Computed values

[r2SCAN] BaAu4Al4 [I4/m]: D_calc = 9.04 g/cm³, E_compound − E_competing phases = 0 meV atom⁻¹, atomization energy per atom = 3.98 eV per atom, DOS at EF = 0.18 per eV per atom
[the Bethe-Salpeter equation (on r²SCAN's bands, from HSE06's gap)] calcite CaCO3, gap: HSE06: optical gap (first bright exciton, based on the HSE06 fundamental gap) = 5.72 eV
[PBE] Ti2CO [R-3m]: D_calc = 5.08 g/cm³, atomization energy per atom = 7.15 eV per atom, DOS at EF = 0.43 per eV per atom
[r2SCAN] KMn4AsSe3 [Pm]: heat of formation = -0.9 eV per atom
[r²SCANh] PbGeF8 [C2/m]: computed direct band gap = 4.50 eV, D_calc = 5.22 g/cm³
[r²SCAN+U] SrMnO4 [P2_1/c]: D_calc = 4.02 g/cm³
[r²SCAN, from the elastic constants] SrZrSiO5 [C2/c]: longitudinal elastic wave velocity of the polycrystalline aggregate = 6.62 km/s, shear-wave speed in the polycrystal = 3.56 km/s, θD from the elastic constants Cij = 481 K
[r2SCAN] KPdO3 [R-3]: computed E_gap = 0.0 eV
[HSE06] La2OSeF2 [R-3m]: cell volume per atom = 18 Å^3/atom
[r2SCAN] KSb(AsO4)2 [P-3]: heat of formation = -1.5 eV per atom
[PBE] Ag5AsS4 [Cmc21]: cell volume per atom = 22 Å^3/atom
[PBE] La2NiMnO6 [Fm-3m]: heat of formation = -2.4 eV per atom
[PBE] Ni2Al2Si [P-3m1]: shear modulus of elasticity = 89.7 GPa, elastic modulus = 224 GPa
[PBEsol] La2Ru3Ga [R-3m]: D_calc = 9.82 g/cm³, DOS at EF = 1.18 per eV per atom
[PBE] CuBS2 [P2_1/c]: heat of formation = -0.2 eV per atom
[r2SCAN] Ca3Pb3Ir2O12 [P1]: D_calc = 8.06 g/cm³, E_compound − E_competing phases = 35 meV atom⁻¹, atomization energy per atom = 4.88 eV per atom, DOS at EF = 0.03 per eV per atom
[a Pourbaix diagram (r²SCAN+rVV10, with tabulated energies of ions and oxides)] IrSbSe [Pca21]: highest atomic fraction in aqueous or gaseous species (excluding O and H atoms) at pH 7 over the potential range −0.7 to 0.7 V = 33 %, volume of oxygen-bearing solid products relative to the original volume at the maximum Pourbaix decomposition energy (pH 7, −0.7 to 0.7 V) = 0.0, maximum Pourbaix decomposition energy at pH 7 from −0.7 to 0.7 V = 0.35 eV per atom
[r²SCAN+rVV10] Lu3NCl6 [C2/m]: cell volume per atom = 24 Å^3/atom
[r2SCAN] Ru2WIn [Fm-3m] (remark: the magnetic order is undecided): maximum on-site magnetic moment = 0.44 μ_B, Js = 0.00 T, magnitude of the spin polarization at the Fermi level = 0.0 %, E(lowest non-FM order) − E(FM) = -1.3 meV per magnetic atom
[r²SCAN+U] ilmenite-type NaMnCl3: heat of formation = -1.8 eV per atom; vs lab value: formation enthalpy -214.5 kcal/mol (298 K, solution calorimetry)
[PBE] Cs2Cu2TiSe4 [P4_2/mcm]: heat of formation = -1.0 eV per atom
[r²SCAN+U+rVV10] AgMnFeCl6 [R3]: D_calc = 3.59 g/cm³, E_compound − E_competing phases = 45 meV atom⁻¹
[r2SCAN] V2FePt3 [C2/m]: heat of formation = -0.6 eV per atom
[r²SCAN+rVV10] RbAgBi2Se4 [Cmc2_1]: D_calc = 6.53 g/cm³, E_compound − E_competing phases = 27 meV atom⁻¹, atomization energy per atom = 3.09 eV per atom